Computed values

K<sub>3</sub>AgBr<sub>4</sub> (No. 221) by GGA-PBE -> heat of formation -1.4 eV atom⁻¹
NaNCO (R3m) by MS2 (remark: doubtful: it includes the strain energy of another functional's geometry) -> heat of formation -0.9 eV atom⁻¹ [lab value: formation enthalpy -405 kJ/mol, or -1.05 eV/atom (298.15 K, critically evaluated thermochemical data)]
BaGaSnH (P3m1) by MACE-MPA-0 (machine-learned potential) -> heat of formation -0.5 eV atom⁻¹
ScInGaN<sub>3</sub> (No. 156) by PET-MAD-S 1.6 (machine-learned potential) -> heat of formation -0.8 eV atom⁻¹
Cs<sub>2</sub>GeH<sub>6</sub> (No. 225) by GGA-PBEsol -> heat of formation -0.1 eV atom⁻¹
Al2Ir (P4/mmm) by r2SCAN+rVV10 (remark: doubtful: it includes the strain energy of another functional's geometry) -> heat of formation -0.7 eV atom⁻¹
Mg<sub>2</sub>FeBr<sub>6</sub> (No. 225) by r²SCAN -> heat of formation -0.7 eV atom⁻¹
Zr<sub>2</sub>TiC<sub>3</sub> (No. 139) by PET-OMAD-S (machine-learned potential) -> heat of formation -0.9 eV atom⁻¹
PtCoO2 (R-3m) by TPSS (remark: doubtful: it includes the strain energy of another functional's geometry) -> heat of formation -0.9 eV atom⁻¹
defect chalcopyrite ZnGa2Se4 (I-4) by PET-OMAD-S (machine-learned potential) -> heat of formation -0.6 eV atom⁻¹
Mg<sub>3</sub>InC (No. 221) by GGA-PBE -> heat of formation 0.3 eV atom⁻¹
SrMg<sub>2</sub>As<sub>2</sub> (No. 164) by LDA -> heat of formation -1.0 eV atom⁻¹